With DFT (PBEsol), we obtain for IrGe2 (No. 58) a Θ_D (elastic) of 333.2 K.

Calculations on V2HfN (No. 129) (using the TiV2N cell parameters) with HSE06 hybrid DFT yield a min. optical phonon freq. at Γ (imag. as negative) of -62.07 cm⁻¹.

With PBE0-1/3, we obtain for FeK2GeTe4 (No. 121) a computed band-gap energy of 2.25 eV.

Calculations on ZnNiBaBr6 (No. 149) with DFT (PBEsol) (remark: doubtful) yield a hole conductivity effective mass (directional harmonic mean) of 2.086 m0.

Calculations on AgCuIn2Se4 (I-42m) with r2SCAN meta-GGA yield a min. optical phonon freq. at Γ (imag. as negative) of 39.71 cm⁻¹, a mean phonon thermal conductivity κ_ph at a temperature of 300 K of 2.333 W/(m K), a κ_ph(300 K) perpendicular to the c axis of 2.459 W/(m K) and a Tr(κ_L)/3 at 300 K with zero isotopic mass variance of 2.344 W/(m K).

Calculations on La2Pb2SO3Cl2 (Pm) with DFT (PBEsol) (remark: doubtful: the cell and its end members may not have kept one structure) yield a ΔH_mix relative to LaPbO2Cl (P21/m) and LaPbS2Cl (P21/m) of 79.96 meV atom⁻¹.

With DFT (PBEsol), we obtain for Li6SbAs (P4/mmm) (1 + 1 superlattice) a hole conductivity effective mass (directional harmonic mean) of 0.301 m0, a Voigt–Reuss–Hill shear modulus of 31.16 GPa, a Young's modulus (Voigt–Reuss–Hill average) of 73.05 GPa, a Poisson's ratio ν_H in the Hill approximation of 0.172, a polycrystalline longitudinal sound velocity of 4.978 km/s and a transverse elastic wave velocity in the polycrystal of 3.132 km/s.

Calculations on NaLi3B2F10 (C2/m) (+1% biaxial strain in the (001) plane) with r2SCAN meta-GGA (remark: without LO-TO splitting) yield a maximum zone-center phonon frequency (no LO-TO splitting) of 1091 cm⁻¹.

Calculations on Al2Zn2MgCa (No. 164) (using the BaMgZn2Al2 cell parameters) with DFT (PBEsol) yield a phonon-limited in-plane resistivity ρ_ab at 300 K of 22.64 μΩ·cm, a phonon-limited resistivity along the c axis at 300 K of 35.37 μΩ·cm, an electron-phonon coupling parameter of 0.696 and an electron MFP at 300 K of 5.627 nm.

With GW (G0W0@HSE06), we obtain for Cd2SSe (No. 115) (+1.5% biaxial strain parallel to (110)) a computed band-gap energy of 1.91 eV.

Calculations on Ga2InScN4 (No. 10) with rev-vdW-DF2 yield a computed E_g^dir of 0.833 eV.

With r²SCAN+rVV10, we obtain for silver monofluoride (No. 139) a near-Fermi-level density of states (DOS, window half-width ≈ 0.2 eV) of 0.240 states/eV per atom and an average Fermi velocity of 2.063 10⁵ m/s.

With RS-DDH, we obtain for RhIr3P4S4 (No. 146) a computed band-gap energy of 2.28 eV.

With r²SCAN+D3(BJ)-ATM, we obtain for AlZn2 (No. 65) a V/N of 14.8 Å^3/atom.

When WS2 (P63/mmc) is measured, the thermal conductivity is 53 W/(m K) (bilayer), the thermal conductivity is 124 W/(m K) (in the basal plane, 295 K) and the thermal conductivity is 2.9 W/(m K) (along c, 295 K, frequency-domain thermoreflectance). With PET-OMAD-S+D3(BJ) (machine-learned potential), we obtain for rhombohedral tungsten disulphide a min. optical phonon freq. at Γ (imag. as negative) of 289.8 cm⁻¹, a mean phonon thermal conductivity κ_ph at a temperature of 300 K of 124.2 W/(m K), a κ_ph(300 K) perpendicular to the c axis of 183.2 W/(m K), a lattice thermal conductivity κ_L along c at 300 K of 6.329 W/(m K) and a Tr(κ_L)/3 at 300 K with zero isotopic mass variance of 165.0 W/(m K).

Calculations on Pb4S3Se (C2/m) with DFT (PBEsol) yield a cell parameter a of 13.96 Å, a length of lattice vector b of 4.209 Å, a lattice parameter c of 7.289 Å, a ρ_calc of 7.905 g/cm^3, a mean nearest-neighbor separation of 2.964 Å and a lattice angle β of the conventional cell of 100.0 degrees.